First-principles data

Zr2GaC (space group R3m); r²SCAN+SOC; enthalpy of formation: -0.8 eV per atom
HfZrNiSi3 (space group Amm2, orthorhombic); SCAN (remark: doubtful: it includes the strain energy of another functional's geometry); enthalpy of formation: -0.5 eV per atom
Sr2CuAl (space group R3m); DFT-r2SCAN; enthalpy of formation: -0.1 eV per atom
NbVRh4Sn2 (space group Cmmm, orthorhombic); rSCAN (remark: not the ground state; doubtful: it includes the strain energy of another functional's geometry); enthalpy of formation: -0.5 eV per atom
TeSbI (space group P3m1, trigonal); rVV10; enthalpy of formation: -0.4 eV per atom [measured: TeSbI (C2/m): formation enthalpy -55.9 kJ/mol (at 298 K, by electromotive force measurements)]
TiTaCSe2 (space group P3m1); DFT (LDA); enthalpy of formation: -1.0 eV per atom
Sc3HfSn2N2 (space group P3m1); DFT-HSE06 (remark: doubtful: it includes the strain energy of another functional's geometry); enthalpy of formation: -1.3 eV per atom
BaMg3S4 (space group P63/mmc, hexagonal); optB88-vdW; enthalpy of formation: -1.7 eV per atom